PBEsol gives Na3V6N11 (space group P4bm) a m_e* of 1.41 m0.

LDA gives SbBN2 (space group P-3m1) (+4.5% uniaxial strain along [0001]) (remark: doubtful) a m_e* of 0.55 m0.

PBE gives ordered Sc0.5In0.25Al0.25N (space group P2/m) a m_e* of 0.52 m0.

Experimentally, unstrained CdS (P63mc) has an electron mass of 0.2 m_e (0 K). PBEsol gives wurtzite CdS (space group P63mc) (+2.4% equibiaxial strain in (11-20)) a m_e* of 0.11 m0.

LDA predicts that a 2D form of GaS (in-plane strain: +3%, biaxial) has a m_e* of 0.19 m0.

r2SCAN gives ordered W0.75Mo0.25O3 (space group I4mm) (remark: doubtful) a m_e* of 0.27 m0.

PBE gives emplectite CuBiS2 (+1.2% equibiaxial strain in (001)) a m_e* of 0.39 m0.

PBEsol gives LiCNS (space group P63mc) (remark: doubtful) a m_e* of 0.87 m0.

rVV10 predicts that ordered Sn0.125Ge0.875S0.125Se0.875 (space group Pm) (ε_[001] = +0.75%, uniaxial) (remark: doubtful) has a m_e* of 0.30 m0.

PBEsol gives PbMgZr2O6 (space group P4/mmm) a m_e* of 0.34 m0.

LAK predicts that ordered Hg0.5Zn0.5Se (space group P3m1) has a m_e* of 0.05 m0.

PBEsol gives Cd2BVO6 (space group R3) (at the lattice parameters of Mg2BVO6) a m_e* of 1.13 m0.

PBEsol predicts that ScIn2YN4 (space group C2/m) has a m_e* of 0.21 m0.

r2SCAN predicts that Ti2Si3C5 (space group R3m) (ε_[1-100] = +1.6%, uniaxial) has a m_e* of 0.76 m0.

PBE gives CdHgPCl (space group Pmm2) a m_e* of 0.18 m0.

r2SCAN+rVV10+SOC predicts that RbAsF6 (space group R-3) has a m_e* of 0.85 m0.

r2SCAN gives Sn2SbVO6 (space group Amm2) a m_e* of 0.71 m0.

When MoSe2 (1H monolayer, P63/mmc) is measured, the electron mass is 0.8 m_e (monolayer, temperature dependence of Shubnikov-de Haas oscillation amplitude). LDA (VWN) gives 3R-MoSe2 (space group R3m) a m_e* of 0.54 m0.

When unstrained BaO (phase not stated) is measured, the electron mass is 0.86 m_e (500 to 700 K, polaron, Hall mobility). PBE+D3(BJ) predicts that BaO (space group P4/nmm) (on the lattice of PbO) has a m_e* of 0.46 m0.

PBEsol predicts that GaAl2P3 (space group P3m1) has a m_e* of 0.33 m0.

GLLB-SC predicts that ZrGeSi2O8 (space group C2/m) (under biaxial strain of +2.4% in the (001) plane, other dimensions fixed) has a m_e* of 0.45 m0.

revPBE+D3 predicts that ordered Sn0.5Ge0.5O2 (space group P21/c) (under biaxial strain of +1% in the (001) plane, other dimensions fixed) has a m_e* of 0.16 m0.

PBE+rVV10L gives CsTlHBr (space group P4mm) a m_e* of 0.38 m0.

LDA gives SnSi3C4 (space group Amm2) (-0.8% uniaxial strain along [100]) a m_e* of 0.29 m0.

PBE predicts that CaZrO3 (space group Pm-3m) (on the lattice of CaTiO3) has a m_e* of 0.46 m0.

mBJ gives Sr2ZrSnO6 (space group P4/mmm) a m_e* of 0.37 m0.

PBE predicts that TlAlH4 (space group I4/mcm) (+3% equibiaxial strain in (001)) (remark: doubtful: the gap is so narrow that the bands may be inverted) has a m_e* of 0.29 m0.

PBEsol gives Al5BN6 (space group R3) (-0.5% equibiaxial strain in (0001)) a m_e* of 0.35 m0.

PBE predicts that ordered In0.5Ga1.5BP3 (space group P-4m2) has a m_e* of 0.30 m0.

mBJ gives GaInO3 (space group R3c) a m_e* of 0.29 m0.

PBEsol predicts that Pb6SSe3Te2 (space group Pm) (uniaxially strained by +3% along [001], zero transverse strain) (remark: doubtful: the gap is so narrow that the bands may be inverted) has a m_e* of 0.14 m0.

PBE predicts that HfZr2GeO8 (space group P-4m2) (at 5 GPa) has a m_e* of 0.36 m0.